* monoclinic BaCO3 (P21/m): mBJ theoretical electronic band gap 6.75 eV
* InMgAgS3 (Cm): PET-OMat-S (machine-learned potential) lowest ω_opt(Γ) (< 0 if imaginary) 39.48 cm^-1
* W3Ti5 (P4/mmm): DFT-r2SCAN atomic volume 16.4 Å³/atom
* Sn2Pb2S3Se (Pmmm): MS-PBEl atomic volume 26.5 Å³/atom
* Sn2ZnLaSi (I4mm): DFT-PBEsol lowest ω_opt(Γ) (< 0 if imaginary) 52.36 cm^-1
* Sr6SnO8 (Fm-3m): DFT-PBEsol m_h* (harmonic average over directions) 1.237 mₑ, Voigt–Reuss–Hill shear modulus 54.33 GPa, VRH-averaged elastic modulus E 136.0 GPa, C11 172.5 GPa, C12 50.81 GPa
* Pt2Sc3Mg3 (P-62m): DFT-r2SCAN formation enthalpy -0.74 eV per atom
* MgPd5 (Cmmm): DFT-PBEsol bulk modulus K 168 GPa
* Pd5CuTi2 (I4/mmm), -2.4% biaxial strain in the (001) plane: DFT-r2SCAN out-of-plane strain ε_⊥ for the (001) orientation 2.690 %
* Cu3AsSeS3 (R3m): DFT-HSE06 D(E) averaged from about 0.4 eV below to about 0.4 eV above E_F 0.188 states/eV per atom, ΔE_mix vs. P-43m Cu3AsS4 and P-43m Cu3AsSe4 5.782 meV per atom
* SrMgAl2Ge2 (P-3m1): PBEsol+D3 D(E) averaged from about 0.2 eV below to about 0.2 eV above E_F 0.294 states/eV per atom
* BN (F-43m), +2% uniaxial strain along [001], other dimensions held: r2SCAN+D3(BJ) (remark: without LO-TO splitting) highest phonon wavenumber at q = 0 (without LO–TO splitting) 1031 cm^-1 [experiment: unstrained BN (zinc blende (cubic), F-43m): highest zone-centre phonon 1056 cm⁻¹ (Raman scattering)]
* Co2LaBGe (I4mm): r2SCAN+rVV10 atomic volume 15.1 Å³/atom
* Sn2AuCo2 (P3m1), at 3 GPa: DFT-r2SCAN (remark: without LO-TO splitting) highest phonon wavenumber at q = 0 (without LO–TO splitting) 233 cm^-1
* Bi2AgLa (P4/nmm): DFT-r2SCAN density 9.634 g/cm^3, average nearest-neighbor distance 3.129 Å, lattice parameter a 4.562 Å, c-axis lattice parameter 11.01 Å, mean bond length between the Ag site and its 4 nearest neighbours 2.972 Å [experiment: a = 4.582, c = 10.62 Å (tetragonal layered, CaMnBi2-type, powder X-ray diffraction)]
* In6Rh (P4/mmm): BEEF-vdW atomic volume 25.8 Å³/atom
* ZnPd2Ti (I4/mmm): DFT-r2SCAN (remark: doubtful) bulk resistivity at room temperature 35.4 micro-ohm cm
* Sc4SiSe3 (I4/mmm), -1% uniaxial strain along [100]: DFT-HSE06 atomic volume 20.1 Å³/atom
* NbFr2SeCl5 (I4mm): DFT-PBEsol average electron effective mass 1.97 mₑ
* Cu2HgSiS2Se2 (Fmm2): DFT-r2SCAN bulk modulus K 71 GPa
* Cd4Zn2SeTe5 (P3m1), -3% biaxial strain in the (0001) plane: DFT-PBEsol atomic volume 29.8 Å³/atom
* Ga4As2BiP (I-4): mBJ m_h* (harmonic average over directions) 0.139 mₑ
* HgCdSTe (Pmm2), +0.8% biaxial strain in the (001) plane: WC atomic volume 30.1 Å³/atom
* InKSe (Cmcm), on the lattice of KAuSe: OFR2 D(E) averaged from about 0.2 eV below to about 0.2 eV above E_F 0.395 states/eV per atom